{"formula": "alpha-WSi2", "case": "substitutional Ga impurity at the Si site (Ga_Si), 25% Ga doping", "xc": "DFT-PBEsol", "length of lattice vector a [angstrom]": 3.211, "length of lattice vector c [angstrom]": 8.014, "average nearest-neighbor distance at the 10-coordinate dopant site [angstrom]": 2.647, "change in average atomic volume [%]": 2.914}
{"formula": "Sn2Ge3Si3", "sg": "Cm", "case": "substitutional As impurity at the Si site (As_Si) (next to 2 Ge, 1 Si and 1 Sn), 16.7% As doping", "xc": "DFT-PBE", "length of lattice vector a [angstrom]": 13.78, "lattice constant b [angstrom]": 4.146, "length of lattice vector c [angstrom]": 7.322, "average nearest-neighbor distance at the 4-coordinate dopant site [angstrom]": 2.630, "change in average atomic volume [%]": 1.905}
{"formula": "MoZn7", "sg": "Fm-3m", "case": "substitutional Ag impurity at the Zn site (Ag_Zn) (next to 12 Zn), 1 in every 28 substituted", "xc": "DFT-PBEsol", "length of lattice vector a [angstrom]": 7.685, "average nearest-neighbor distance at the 12-coordinate dopant site [angstrom]": 2.732, "change in average atomic volume [%]": 0.437}
{"formula": "SiGe", "sg": "R-3m", "case": "Al substituting for Si, under -1% of biaxial strain in the (0001) plane ({111} on the underlying cubic axes), 12.5% Al", "xc": "DFT-PBEsol", "length of lattice vector a [angstrom]": 3.893, "length of lattice vector c [angstrom]": 19.39, "average nearest-neighbor distance at the 4-coordinate dopant site [angstrom]": 2.410, "change in average atomic volume [%]": 0.827}
{"formula": "cementite-type Pd3P", "case": "substitutional S impurity at the P site (S_P), 1 in every 8 substituted", "xc": "DFT-r2SCAN", "length of lattice vector a [angstrom]": 6.057, "lattice constant b [angstrom]": 7.453, "length of lattice vector c [angstrom]": 5.218, "average nearest-neighbor distance at the 8-coordinate dopant site [angstrom]": 2.460, "change in average atomic volume [%]": 0.493}
{"formula": "CdSnO3", "sg": "R32", "case": "substitutional Sb impurity at the Sn site (Sb_Sn), 1 in every 6 substituted", "xc": "DFT-PBEsol", "length of lattice vector a [angstrom]": 5.593, "length of lattice vector c [angstrom]": 14.44, "average nearest-neighbor distance at the 6-coordinate dopant site [angstrom]": 2.066, "change in average atomic volume [%]": 0.945}
{"formula": "W3GeSi5", "sg": "Fmm2", "case": "V substituting for W (next to 1 Ge and 9 Si), 1 in 9", "xc": "DFT-r2SCAN", "length of lattice vector a [angstrom]": 4.556, "lattice constant b [angstrom]": 13.66, "length of lattice vector c [angstrom]": 7.863, "average nearest-neighbor distance at the 10-coordinate dopant site [angstrom]": 2.594, "change in average atomic volume [%]": -0.620}
{"formula": "WN", "sg": "P6_3mc", "xc": "DFT-PBEsol", "length of lattice vector a [angstrom]": 2.887, "length of lattice vector c [angstrom]": 6.409}
{"formula": "HfZrW4", "sg": "F-43m", "xc": "DFT-PBE", "length of lattice vector a [angstrom]": 7.634}
{"formula": "Cd3SSe2", "sg": "Cm", "case": "substitutional Br impurity at the Se site (Br_Se) (site 2 of 4), 8.33% Br doping", "xc": "DFT-r2SCAN", "length of lattice vector a [angstrom]": 15.90, "lattice constant b [angstrom]": 4.296, "length of lattice vector c [angstrom]": 10.26, "average nearest-neighbor distance at the 4-coordinate dopant site [angstrom]": 2.898, "change in average atomic volume [%]": 1.766}
{"formula": "HfTiN2", "sg": "P4/mmm", "case": "substitutional W impurity at the Hf site (W_Hf), 25% W doping", "xc": "DFT (LDA)", "length of lattice vector a [angstrom]": 3.052, "length of lattice vector c [angstrom]": 4.316, "average nearest-neighbor distance at the 6-coordinate dopant site [angstrom]": 2.156, "change in average atomic volume [%]": -1.923}
{"formula": "InGaP2", "sg": "Pmn21", "xc": "DFT-PBE", "length of lattice vector a [angstrom]": 4.035, "lattice constant b [angstrom]": 7.035, "length of lattice vector c [angstrom]": 6.628, "density ρ [g cm⁻³]": 4.351, "mean NN distance [angstrom]": 2.429, "minimum interatomic distance [angstrom]": 2.376}
{"formula": "LiPd2Sn", "case": "film with its surfaces parallel to the (110) planes, approximately 9 Å thick", "xc": "DFT-PBE", "length of lattice vector a [angstrom]": 4.491, "lattice constant b [angstrom]": 6.352, "mean NN distance [angstrom]": 2.671, "vertical height h between the lowest and highest atoms [angstrom]": 7.006}
{"formula": "BiCuSeO", "sg": "P4/nmm", "case": "substitutional S impurity at the Se site (S_Se), 1 in every 8 substituted", "xc": "DFT-r2SCAN", "length of lattice vector a [angstrom]": 3.916, "length of lattice vector c [angstrom]": 8.972, "average nearest-neighbor distance at the 4-coordinate dopant site [angstrom]": 2.363, "change in average atomic volume [%]": -0.864}
{"formula": "LaYNb2O8", "sg": "C2", "case": "substitutional Ta impurity at the Nb site (Ta_Nb) (site 2 of 2), 1 in every 4 substituted", "xc": "DFT-PBEsol", "length of lattice vector a [angstrom]": 7.102, "lattice constant b [angstrom]": 11.14, "length of lattice vector c [angstrom]": 5.105, "average nearest-neighbor distance at the 4-coordinate dopant site [angstrom]": 1.904, "change in average atomic volume [%]": -0.055}
{"formula": "ScGe2SbTe5", "sg": "P3m1", "case": "substitutional Al impurity at the Ge site (Al_Ge) (site 2 of 2), 1 in every 8 substituted", "xc": "rVV10", "length of lattice vector a [angstrom]": 4.275, "length of lattice vector c [angstrom]": 17.27, "average nearest-neighbor distance at the 6-coordinate dopant site [angstrom]": 2.985, "change in average atomic volume [%]": -0.498}
{"formula": "Sn2Si3Ge5", "sg": "C2", "case": "substitutional C impurity at the Ge site (C_Ge) (site 2 of 3), 10% C doping", "xc": "DFT-r2SCAN", "length of lattice vector a [angstrom]": 12.64, "lattice constant b [angstrom]": 5.658, "length of lattice vector c [angstrom]": 8.871, "average nearest-neighbor distance at the 4-coordinate dopant site [angstrom]": 2.121, "change in average atomic volume [%]": -6.110}
{"formula": "SrBe3O4", "sg": "P-62c", "case": "substitutional K impurity at the Sr site (K_Sr), 1 in every 6 substituted", "xc": "DFT-PBE", "length of lattice vector a [angstrom]": 4.637, "length of lattice vector c [angstrom]": 8.990, "average nearest-neighbor distance at the 17-coordinate dopant site [angstrom]": 2.918, "change in average atomic volume [%]": 0.381}
{"formula": "4Hb-TaSe2", "xc": "PBE+D3(BJ)", "length of lattice vector a [angstrom]": 3.430, "length of lattice vector c [angstrom]": 24.61, "density ρ [g cm⁻³]": 8.979, "mean NN distance [angstrom]": 2.595, "avg. interlayer spacing [angstrom]": 6.152, "experiment": "a = 3.46, c = 25.188 Å (4Hb); TaSe2 (α): density 8.6 g/cm³"}
{"formula": "wolframite NiWO4", "xc": "DFT-PBEsol", "length of lattice vector a [angstrom]": 4.530, "lattice constant b [angstrom]": 5.626, "length of lattice vector c [angstrom]": 4.893, "density ρ [g cm⁻³]": 8.163, "mean NN distance [angstrom]": 1.877, "conventional unit cell angle β [degrees]": 90.14, "experiment": "a = 4.599, c = 4.907 Å (monoclinic wolframite, diffraction, on the paper's own axes)"}
{"formula": "CsNiCl3-type CsCdBr3", "xc": "DFT-r2SCAN", "length of lattice vector a [angstrom]": 7.753, "length of lattice vector c [angstrom]": 6.764, "density ρ [g cm⁻³]": 4.575, "mean NN distance [angstrom]": 3.009, "minimum interatomic distance [angstrom]": 2.792, "experiment": "a = 7.681, c = 6.726 Å, density 4.77 g/cm³ (hexagonal)"}
{"formula": "AuCuSn8", "sg": "C222", "xc": "DFT-PBEsol", "length of lattice vector a [angstrom]": 6.437, "lattice constant b [angstrom]": 11.61, "length of lattice vector c [angstrom]": 6.452, "density ρ [g cm⁻³]": 8.337, "mean NN distance [angstrom]": 2.772, "minimum interatomic distance [angstrom]": 2.757}
{"formula": "Ta2O5", "sg": "Cmmm", "case": "N substituting for O (site 3 of 3), under +0.8% of biaxial strain in the (001) plane, 10% N", "xc": "DFT-PBEsol", "length of lattice vector a [angstrom]": 3.870, "lattice constant b [angstrom]": 13.11, "length of lattice vector c [angstrom]": 3.870, "average nearest-neighbor distance at the 2-coordinate dopant site [angstrom]": 1.938, "change in average atomic volume [%]": 0.350}
{"formula": "HfZr", "sg": "P-6m2", "xc": "DFT-PBE", "length of lattice vector a [angstrom]": 3.217, "length of lattice vector c [angstrom]": 5.115}
{"formula": "Ca4Te3Se", "sg": "Pm-3m", "case": "substitutional Bi impurity at the Ca site (Bi_Ca) (next to 2 Se and 4 Te), 25% Bi doping", "xc": "DFT-PBEsol", "length of lattice vector a [angstrom]": 6.256, "average nearest-neighbor distance at the 6-coordinate dopant site [angstrom]": 3.128, "change in average atomic volume [%]": 2.501}
{"formula": "RhIrO4", "sg": "Cmmm", "case": "Fe substituting for Rh, 1 in 4", "xc": "DFT-PBEsol", "length of lattice vector a [angstrom]": 6.271, "lattice constant b [angstrom]": 6.329, "length of lattice vector c [angstrom]": 3.095, "average nearest-neighbor distance at the 6-coordinate dopant site [angstrom]": 1.901, "change in average atomic volume [%]": -2.002}
{"formula": "YScN2", "sg": "P3m1", "case": "Pb substituting for Y (site 1 of 3), 1 in 9", "xc": "DFT (LDA)", "length of lattice vector a [angstrom]": 3.276, "length of lattice vector c [angstrom]": 16.11, "average nearest-neighbor distance at the 6-coordinate dopant site [angstrom]": 2.438, "change in average atomic volume [%]": 0.373}
{"formula": "Mg2ZnO3", "sg": "P-3m1", "case": "substitutional In impurity at the Mg site (In_Mg), 1 in every 8 substituted", "xc": "DFT-r2SCAN", "length of lattice vector a [angstrom]": 3.049, "length of lattice vector c [angstrom]": 7.440, "average nearest-neighbor distance at the 6-coordinate dopant site [angstrom]": 2.211, "change in average atomic volume [%]": 5.830}
{"formula": "Hf2CO", "sg": "R-3m", "case": "substitutional S impurity at the C site (S_C), 14.3% S doping", "xc": "DFT-PBEsol", "length of lattice vector a [angstrom]": 3.276, "length of lattice vector c [angstrom]": 15.88, "average nearest-neighbor distance at the 6-coordinate dopant site [angstrom]": 2.417, "change in average atomic volume [%]": 2.732}
{"formula": "RuPt", "sg": "P4/mmm", "case": "substitutional Pd impurity at the Pt site (Pd_Pt), biaxial ε_∥ = -1.6% on (001), 25% Pd", "xc": "DFT-PBEsol", "length of lattice vector a [angstrom]": 2.656}
{"formula": "FePtNi", "sg": "P3m1", "case": "Ga substituting for Pt, 11.1% Ga", "xc": "DFT-PBEsol", "length of lattice vector a [angstrom]": 2.631, "length of lattice vector c [angstrom]": 6.260, "average nearest-neighbor distance at the 12-coordinate dopant site [angstrom]": 2.633, "change in average atomic volume [%]": -0.620}
{"formula": "Ga3P3H2", "sg": "R3m", "xc": "PBE+D3(BJ)", "length of lattice vector a [angstrom]": 3.860, "length of lattice vector c [angstrom]": 32.07, "density ρ [g cm⁻³]": 3.660, "mean NN distance [angstrom]": 1.887, "avg. interlayer spacing [angstrom]": 10.69}